| crystal | symmetry | system | theory | remark | result | measured |
|---|---|---|---|---|---|---|
| Cu4Zn2Al | I4/mmm | - | HISS+SOC | - | density of states N(E) averaged over approximately E_F ± 0.2 eV 0.219 states/eV per atom | - |
| ScAlN2 | P4/nmm | at 3 GPa | HSE06 | - | calculated energy gap 1.26 eV | - |
| Ba2SrGa2 | P-3m1 | - | PBEsol | - | K_0 19 GPa | - |
| Ti2NbCu6 | P6/mmm | - | PET-MAD-S 1.6 (machine-learned potential) | - | V/N 13.2 Å³ per atom | - |
| ScNiAs | F-43m | -1% biaxial strain in the (001) plane | r2SCAN | - | strain energy E_s 2.685 meV atom⁻¹; average in-plane stress (tensile positive) -2.510 GPa | - |
| MgGeN2 (magnesium germanium nitride) | R-3m | -3% biaxial strain in the (10-10) plane | r2SCANh | - | calculated E_g (direct) 4.578 eV | MgGeN2 (Pna21): band gap 4.28 eV (film, optical transmittance) |
| ZrNi2Si2 | I4/mmm | at 10 GPa | PBEsol+DMFT | - | calculated energy gap 0.00 eV | - |
| Y4As3N | Pm-3m | - | optB86b-vdW | doubtful: the cell and its end members may not have kept one structure | mixing energy relative to YN and YAs in the Fm-3m structure 301.2 meV atom⁻¹ | - |
| Ga2AlSb3 | Cmc21 | - | revTPSS | - | calculated energy gap 0.48 eV | - |
| Hf3TaO | Pm-3m | +3% uniaxial strain along [110] | OFR2 | - | density of states N(E) averaged over approximately E_F ± 0.2 eV 0.503 states/eV per atom; strain energy E_s 9.983 meV atom⁻¹; uniaxial stress (tension positive) 6.281 GPa | - |
| MoCo3 | Pmmn | - | PBEsol | - | V/N 11.1 Å³ per atom | MoCo3 (P63/mmc): volume 11.69 Å³/atom (diffraction) |
| Cd2Si2P3Sb | C2 | on the lattice of Cd2Si2P3As | PBEsol | doubtful | orientationally averaged electronic relative permittivity ε_r,∞ 12.67; direction-averaged n(0) 3.560 | - |